Q: What does rVV10 give for CaZn<sub>2</sub>Ge<sub>2</sub> (C2/m, No. 12) (on the lattice of SrZn2Ge2)?
A: The density of states N(E) averaged over approximately E<sub>F</sub> ± 0.2 eV is 0.169 states/eV per atom.

Task: estimate the HSEsol result for AlSb (P63/mmc) (-1% biaxial strain in the (0001) plane).
Answer: density of states N(E) averaged over approximately E<sub>F</sub> ± 0.2 eV 0.270 states/eV per atom, ⟨v<sub>F</sub>⟩ 8.358 10⁵ m/s and average in-plane stress (σ<sub>xx</sub> + σ<sub>yy</sub>)/2 (tensile > 0) -1.367 GPa

Q: What does DFT (PBEsol) give for gray tin (Sn) (+4.5% biaxial strain in the (001) plane, other dimensions held)?
A: The density of states N(E) averaged over approximately E<sub>F</sub> ± 0.2 eV is 0.125 states/eV per atom, the strain energy per atom is 35.84 meV/atom and the average in-plane stress (σ<sub>xx</sub> + σ<sub>yy</sub>)/2 (tensile > 0) is 3.319 GPa.

Q: What does HISS give for Mg<sub>2</sub>Sc<sub>6</sub>C (Fm-3m, No. 225) (on the lattice of Mg2Sc6O)?
A: The density of states N(E) averaged over approximately E<sub>F</sub> ± 0.2 eV is 0.395 states/eV per atom.

Q: What does HSEsol give for TiSTe (P-3m1, No. 164) (-4.5% biaxial strain in the (0001) plane)?
A: The density of states N(E) averaged over approximately E<sub>F</sub> ± 0.2 eV is 0.374 states/eV per atom.

Q: What does DFT (PBEsol) give for LaLi<sub>4</sub>In (Cmmm, No. 65)?
A: The density of states N(E) averaged over approximately E<sub>F</sub> ± 0.2 eV is 0.621 states/eV per atom, the isotropic shear modulus μ (Hill approximation) is 16.39 GPa, the Hill-averaged Young's modulus is 41.35 GPa, the Drude plasma energy ħω_p averaged over directions is 3.572 eV, the direction-averaged ρλ is 17.20 10⁻¹⁶ Ω m² and the ν<sub>VRH</sub> is 0.262.

Q: What does r2SCAN meta-GGA give for BaGe2 (R-3m)?
A: The density of states N(E) averaged over approximately E<sub>F</sub> ± 0.2 eV is 0.181 states/eV per atom and the ⟨v<sub>F</sub>⟩ is 3.929 10⁵ m/s.

Task: estimate the r²SCAN+SOC result for AlB2-type CrB<sub>2</sub>.
Answer: density of states N(E) averaged over approximately E<sub>F</sub> ± 0.2 eV 0.400 states/eV per atom, largest on-site spin moment 2.163 μ_B and magnitude of the largest atomic orbital magnetic moment 0.010 μ_B
Measurements on it find an ordered moment of 0.5 μB (hexagonal C32 (AlB2-type), single crystal, for Cr, neutron scattering).

Task: estimate the vdW-DF2 result for TiPtSTe<sub>3</sub> (Pm, No. 6).
Answer: density of states N(E) averaged over approximately E<sub>F</sub> ± 0.2 eV 0.188 states/eV per atom

Task: estimate the PBEsol+SOC result for MoPt2 (Immm) (-0.5% uniaxial strain along [100]).
Answer: density of states N(E) averaged over approximately E<sub>F</sub> ± 0.2 eV 0.632 states/eV per atom and ⟨v<sub>F</sub>⟩ 4.889 10⁵ m/s

Task: estimate the DFT-LDA result for orthorhombic PtGe (+1.5% biaxial strain in the (100) plane).
Answer: density of states N(E) averaged over approximately E<sub>F</sub> ± 0.2 eV 0.296 states/eV per atom

Task: estimate the r2SCAN meta-GGA result for BaLaNiO<sub>4</sub> (I4mm, No. 107).
Answer: density of states N(E) averaged over approximately E<sub>F</sub> ± 0.2 eV 0.162 states/eV per atom